Simulation summary

PBEsol+DMFT at 600 K with a fixed double counting, paramagnetic predicts that NbCrAl [Amm2] has a calculated paramagnetic-phase band gap from dynamical mean-field theory of 0.0 eV, a mass renormalisation factor within DMFT of 1.60, a Sommerfeld constant per formula unit calculated within DMFT of 8.4 mJ/(mol K²), a largest instantaneous local magnetic moment along one axis from DMFT of 2.61 μ_B and a maximum persistent local moment μ_loc (one Cartesian component, paramagnetic DMFT) of 1.70 μ_B.
r2SCAN+rVV10 predicts that ZrSe3 [P21/m] has a mass per unit volume of 5.66 g/cm3, an E_hull (compound itself excluded from the hull) of -62 meV per atom and a cohesive energy of 4.76 eV/atom.
HSE06 gives half-Heusler NiSnZr a calculated min. direct gap of 1.23 eV and a calculated electronic band gap Eg with SOC included of 0.58 eV. In experiments on it, the smallest direct gap is 1.0 eV (half-Heusler, single crystal, optical reflectivity with Kramers-Kronig analysis) and the band gap is 0.66 eV (half-Heusler, single crystal, ARPES).
r2SCAN+U gives cupromolybdite (Cu3Mo2O9) a V/N of 13.9 A^3/atom. In the lab, it shows a volume of 13.74 Å³/atom (diffraction).